First-principles data

Q: What does HSE06 give for the (010) surface of ordered Si₁.₅Ge₀.₅C [Cc, No. 9] (15.2 Å thick layer)?
A: The calculated E_g is 0.34 eV.

Q: What does PBE0@PBE give for BiSb₃Se₂Te₄ [Cm, No. 8] (remark: doubtful: the step to a band edge, which was taken from another method's bands, may not hold here)?
A: The calculated E_g is 0.27 eV.

Q: What does PBE give for KSbS₂ [C2/c, No. 15]?
A: The calculated E_g is 1.60 eV.
Experiment gives it a band gap of 1.67 eV (polycrystal, 300 K, database entry flagged as not calculated).

Task: estimate the PBEsol result for the (11-20) surface of In3AlN4 [P3m1] (3.4 Å film).
Answer: calculated E_g 1.32 eV

Task: estimate the PBE0@PBE result for a 2D slab of gallium(II) sulfide (GaS) [R3̄m, No. 166] (2 monolayers).
Answer: calculated E_g 3.54 eV
Measurements on GaS (3-layer polytype, R-3m) find a band gap of 2.55 eV (film, room-temperature photoluminescence).

Task: estimate the PBE result for a (100) surface slab of AgIn (thickness ≈ 7 Å, indices referred to the ordered cell, Ga substituted for the outermost In).
Answer: calculated E_g 0.00 eV

Task: estimate the LDA result for the (11-20) surface of KTiSe2 [R3m] (3.7 Å film) (remark: doubtful: the gap is so narrow that the bands may be crossed or inverted).
Answer: calculated E_g 0.14 eV

Q: What does PBEsol0 give for a 2D slab of HfTiGe₂Te₈?
A: The calculated E_g is 1.74 eV.

Task: estimate the PBE0@PBE result for Cs₂Y₂Hg₂Se₃S₃ [Cm, No. 8].
Answer: calculated E_g 3.21 eV

Task: estimate the HSE06@PBE result for the (0001) surface of α-quartz silica [P3₂21, No. 154] (5.5 Å thick layer).
Answer: calculated E_g 5.32 eV
Experimentally, bulk SiO2 (hexagonal, P3121) has a band gap of 8.9 eV (direct).

Task: estimate the MS2 result for purple plague (AuAl2) [Fm-3m].
Answer: calculated E_g 0.00 eV
As measured, AuAl2 (Fm-3m) has a band gap of 0 eV (a metal, no gap).

Task: estimate the PBEsol result for the (100) surface of cotunnite (lead chloride) (11.3 Å thick layer).
Answer: calculated E_g 2.87 eV
In experiments on bulk PbCl2 (orthorhombic, Pnma), the band gap is 4.86 eV (5 K, from n=1 and n=2 excitons, assumed hydrogenic, exciton series).

Task: estimate the LDA (VWN) result for O3-LiMoO₂.
Answer: calculated E_g 0.00 eV

Q: What does HSE06 give for a 2D slab of ordered SnS₀.₅Se₀.₅ (remark: doubtful: the step to a band edge, which was taken from another method's bands, may not hold here)?
A: The calculated E_g is 1.52 eV.

Task: estimate the r2SCAN result for the (100) surface of ScIn₂N₃ [Cmc2₁, No. 36] (10.7 Å thick layer).
Answer: calculated E_g 1.51 eV

Task: estimate the HSE06@PBE result for Ga₂CS [R3m, No. 160].
Answer: calculated E_g 1.69 eV